{"compound": "AuAg3In", "space_group": "R3m", "system": "+1.5% biaxial strain in the (0001) plane, other dimensions held", "method": "SevenNet-l3i5 (machine-learned potential)", "strain energy Es [meV atom⁻¹]": 4.053, "average of the two in-plane principal stresses (tension taken as positive) [GPa]": 2.140}
{"compound": "Ge₃As₄", "space_group": "No. 215", "method": "PBE", "cell volume per atom [Å³/atom]": 24.2}
{"compound": "LiCuCoF₆", "space_group": "No. 35", "method": "PBE+U", "net spin moment [μB per atom]": 0.11}
{"compound": "cesium lead triiodide", "space_group": "No. 140", "system": "+3.6% uniaxial deformation along [100]", "method": "PBEsol", "unit cell dimension c [Å]": 12.66, "mass density [g/cm3]": 5.043, "mean nearest-neighbour (NN) spacing [Å]": 3.309, "shortest I–neighbor distance in the first coordination shell [Å]": 3.165, "maximum distance from I to its first-shell neighbors [Å]": 3.174, "average lateral strain [%]": -1.327}
{"compound": "TiWO₅", "space_group": "No. 9", "system": "+1.6% biaxial strain parallel to (100)", "method": "PBE+U", "theoretical energy gap [eV]": 2.20}
{"compound": "Li₇VO₆", "space_group": "No. 146", "method": "RPBE", "remark": "doubtful", "electron band mass [m_e]": 2.22}
{"compound": "TiSiC₂", "space_group": "No. 160", "system": "+1.2% uniaxial deformation along [0001]", "method": "PBEsol", "average lateral strain [%]": -0.255}
{"compound": "TaNbO5", "space_group": "Pmc21", "system": "-1.5% biaxial strain in the (001) plane", "method": "PBE0@PBE", "theoretical energy gap [eV]": 5.39}
{"compound": "SiSBr2", "space_group": "C2/m", "method": "LDA", "near-Fermi-level density of states (DOS, window half-width ≈ 0.2 eV) [states/eV per atom]": 0.280}
{"compound": "theta-aluminum oxide", "system": "-2% biaxial strain parallel to (001)", "method": "PBEsol", "cell volume per atom [Å³/atom]": 9.2, "expt.": "unstrained Al2O3 (C2/m): volume 9.37 Å³/atom (diffraction)"}
{"compound": "Cs₆Se₂ICl", "space_group": "No. 187", "method": "RPBE", "remark": "doubtful: it includes the strain energy of another functional's geometry", "formation energy from the elements [eV atom⁻¹]": -1.16}
{"compound": "Mn₂FePd", "space_group": "No. 123", "system": "cell parameters taken from Mn₂FeNi", "method": "PBEsol", "net spin moment [μB per atom]": 1.80}
{"compound": "Sr₂ZrTiO₆", "space_group": "No. 123", "system": "3 GPa", "method": "PBEsol", "cell volume per atom [Å³/atom]": 12.8}
{"compound": "lead iron tantalate", "space_group": "No. 123", "method": "PBEsol", "remark": "not the ground state", "cell length a [Å]": 3.943, "unit cell dimension c [Å]": 8.025, "mass density [g/cm3]": 9.943, "mean nearest-neighbour (NN) spacing [Å]": 2.105, "shortest Pb–neighbor distance in the first coordination shell [Å]": 2.630, "maximum distance from Pb to its first-shell neighbors [Å]": 3.009}
{"compound": "In₄Al₂N₃As₃", "space_group": "No. 156", "method": "PBEsol", "cell volume per atom [Å³/atom]": 19.4}
{"compound": "Sn₂Si₃C₅", "space_group": "No. 160", "system": "+3% biaxial strain parallel to (101̄0)", "method": "PBEsol", "unit cell dimension c [Å]": 41.60, "mass density [g/cm3]": 4.842, "mean nearest-neighbour (NN) spacing [Å]": 1.955, "shortest Si–neighbor distance in the first coordination shell [Å]": 1.884, "maximum distance from Si to its first-shell neighbors [Å]": 2.024, "out-of-plane strain ε⊥ for the (101̄0) orientation [%]": -1.270}
{"compound": "NbWSe₄", "space_group": "No. 187", "system": "+2.4% biaxial strain parallel to (0001)", "method": "r2SCAN", "near-Fermi-level density of states (DOS, window half-width ≈ 0.2 eV) [states/eV per atom]": 0.460}
{"compound": "Li₂MgNb₂O₇", "space_group": "No. 139", "method": "SCAN", "theoretical energy gap [eV]": 1.90}
{"compound": "zinc-blende AlP", "space_group": "F-43m", "system": "+2.25% biaxial strain in the (001) plane, other dimensions held", "method": "PET-OMAD-S (machine-learned potential)", "remark": "without LO-TO splitting", "highest phonon wavenumber at q = 0 (without LO–TO splitting) [cm-1]": 410, "expt.": "unstrained AlP (zincblende, F-43m): zone-centre TO phonon 54.5 meV"}
{"compound": "NbW₂Mo", "space_group": "No. 44", "method": "r2SCAN", "near-Fermi-level density of states (DOS, window half-width ≈ 0.2 eV) [states/eV per atom]": 0.403}
{"compound": "Tl2BiAsSnS6", "space_group": "P3", "method": "SCAN", "remark": "doubtful: it includes the strain energy of another functional's geometry", "formation energy from the elements [eV atom⁻¹]": -0.36}
{"compound": "antifluorite K2ReBr6", "space_group": "Fm-3m", "method": "TASK", "remark": "not the ground state", "theoretical energy gap [eV]": 2.50}
{"compound": "Fe₂Pt₃Ni₃", "space_group": "No. 115", "method": "PBE", "formation energy from the elements [eV atom⁻¹]": -0.19}
{"compound": "Sr₄Fe₂O₇", "space_group": "No. 64", "method": "PBE+U", "cell volume per atom [Å³/atom]": 14.9}